GaLiMo2O8 (space group P-1), biaxial ε_∥ = -3.6%, (010) plane by PET-MAD-S 1.6 (machine-learned potential) → cell volume per atom 12.4 Å³/atom; vs measured: unstrained GaLiMo2O8 (P-1): volume 12.93 Å³/atom (293 K, diffraction)
B4Rh5 (space group P63/mmc) by PET-OMat-S (machine-learned potential) → cell volume per atom 10.9 Å³/atom; vs measured: volume 10.72 Å³/atom (diffraction)
Al3As3In2P2 (space group R3m), P = 4 GPa by MACE-MPA-0+D3(BJ) (machine-learned potential) → cell volume per atom 22.6 Å³/atom
As2MgSi (space group P3m1) by DFT (PBEsol) → cell volume per atom 23.9 Å³/atom